DFT results

DFT (r2SCAN) run on Rb3SBr (No. 161) finished: volume = 46.1 A^3/atom
DFT (r2SCAN) run on chromium(II,III) oxide (Cr3O4) (No. 71) finished: total magnetic moment per atom = 0.00 μ_B/atom
DFT-PBE run on Ca5Au3 (No. 140) finished: E_f = -0.69 eV atom⁻¹
DFT (r2SCAN) run on TlLaHf2S6 (No. 12) finished: volumetric mass density = 4.99 g/cm³, E_coh per atom = 5.40 eV atom⁻¹
DD-r2SCANH with spin-orbit coupling run on Rb2Ac2SeS3 (No. 6) finished: excess of the smallest direct bandgap over the fundamental bandgap at the DD-r2SCANH level = 0.03 eV
DFT (r2SCAN) run on SrPtIn2 (Cmcm) finished: total magnetic moment per atom = 0.00 μ_B/atom
r2SCAN+U run on Bi2CoFeO6 (P1) finished: volumetric mass density = 8.62 g/cm³, ΔE vs. competing phases = 50 meV/atom
DFT (r2SCAN) run on Sc5N3S3 (No. 8) finished: theoretical electronic band gap = 0.96 eV
optB86b-vdW run on trifluorosilane (SiHF3) (No. 35) finished: volumetric mass density = 1.86 g/cm³
DFT (r2SCAN) run on PrPt2Al5 (No. 71) (remark: 4f levels left out) finished: theoretical electronic band gap = 0.00 eV
DFT (r2SCAN) run on spinel MgTi2S4 (Fd-3m) finished: E_f = -1.58 eV atom⁻¹
r2SCAN+rVV10 run on Rb4CoO2I2 (No. 71) finished: volumetric mass density = 3.66 g/cm³, ΔE vs. competing phases = 123 meV/atom, E_coh per atom = 3.28 eV atom⁻¹
DFT (r2SCAN) run on Pb2Th3O8 (I4/mmm) finished: total magnetic moment per atom = 0.00 μ_B/atom
hybrid DFT (HSE06) run on alfredopetrovite (Al2(SeO3)3·6H2O) finished: theoretical lowest direct bandgap = 6.42 eV
r2SCAN+rVV10 run on sodium cuprate(III) (NaCuO2) (No. 63) finished: volume = 12.6 A^3/atom [experiment: NaCuO2 (C2/m): volume = 11.45 Å³/atom (diffraction)]
DFT (r2SCAN) run on ReOs6 (P63/m) finished: volume = 14.1 A^3/atom
DFT (r2SCAN) run on La2AsO2 (Fddd) finished: volumetric mass density = 5.68 g/cm³, E_coh per atom = 6.22 eV atom⁻¹
hybrid DFT (HSE06) run on PtGaI7 (No. 8) finished: theoretical lowest direct bandgap = 0.70 eV
DFT-PBEsol run on aluminum phosphate (AlPO4) (No. 5) finished: E_f = -2.67 eV atom⁻¹ [experiment: AlPO4 (berlinite, hexagonal, P3121): formation enthalpy = -1734 kJ/mol (298 K)]
DFT (r2SCAN) run on MoOs6Si3 (No. 99) finished: E_f = -0.17 eV atom⁻¹
DFT-PBE run on B2 RhGa (No. 221) finished: modulus of elasticity in shear = 64.5 GPa, Young's modulus (Y) = 173 GPa
hybrid DFT (HSE06) run on Hf2SnO6 (No. 136) finished: theoretical lowest direct bandgap = 4.69 eV
DFT (r2SCAN) run on BaAl2O4 (P6322) finished: volumetric mass density = 4.07 g/cm³, ΔE vs. competing phases = -20 meV/atom, E_coh per atom = 6.26 eV atom⁻¹ [experiment: BaAl2O4 (P63): density = 3.99 g/cm³]
r2SCAN+rVV10 run on MgAl2Ge2N4 (No. 164) finished: volume = 12.2 A^3/atom